With DFT (PBEsol), we obtain for Cs2NaSbCl6 (P4/mmm) (P4/mmm order with 33% unlike pairs) an average volume per atom of 32 Å³/atom.

Calculations on S2 Se6 Ta1 W3 (No. 6) (uniaxially strained by +0.75% along [001]) with GFN1-xTB (tight binding) yield an average volume per atom of 18 Å³/atom.

In the lab, unstrained Ba1 Co1 F4 (Cmc21) shows a volume of 15.02 Å³/atom (diffraction). Calculations on Ba1 Co1 F4 (No. 36) (+0.5% (001) biaxial strain) with DFT (PBEsol) yield an average volume per atom of 15 Å³/atom.

With DFT (r2SCAN), we obtain for wurtzite-derived orthorhombic ZnSnN₂ (No. 33) an average volume per atom of 13 Å³/atom.

With rev-vdW-DF2, we obtain for Al2NP (P-6m2) an average volume per atom of 20 Å³/atom.

Calculations on Sn2 W1 (No. 180) with SevenNet-0 (machine-learned potential) yield an average volume per atom of 20 Å³/atom.

With DFT (PBEsol), we obtain for Nb₂AlC MAX phase (No. 194) (+1.6% (112̄0) biaxial strain) an average volume per atom of 15 Å³/atom.

With PET-OMat-S (machine-learned potential), we obtain for C2 Mn1 W1 (No. 38) an average volume per atom of 9 Å³/atom.

Calculations on Ga2 In6 S1 Te7 (No. 38) (at 2 gigapascals) with PET-OMat-S (machine-learned potential) yield an average volume per atom of 29 Å³/atom.

Experiment gives WN (P-6m2) a volume of 10.23 Å³/atom (diffraction). Calculations on δ-WN with SevenNet-l3i5 (machine-learned potential) yield an average volume per atom of 10 Å³/atom.

With PBE+rVV10L, we obtain for Co1 Mn1 (No. 123) an average volume per atom of 11 Å³/atom.

With revPBE, we obtain for In1 Mo1 (No. 221) an average volume per atom of 19 Å³/atom.

Calculations on Hf1 N6 Ti3 Zr2 (No. 12) (-1% (001) biaxial strain) with DFT (PBEsol) yield an average volume per atom of 10 Å³/atom.

Calculations on Br2 Cl2 Nb1 (No. 8) (at 3 gigapascals) with PBE+D3(BJ) yield an average volume per atom of 24 Å³/atom.

In experiments on BaTiO3 (Amm2) at ambient pressure, the volume is 12.87 Å³/atom (diffraction). With rigid-ion Morse (force field), we obtain for orthorhombic BaTiO₃ (at 5 gigapascals) (remark: doubtful) an average volume per atom of 12 Å³/atom.

Calculations on As1 In2 N1 (No. 160) (+3% (112̄0) biaxial strain) with PET-MAD-S 1.6 (machine-learned potential) yield an average volume per atom of 22 Å³/atom.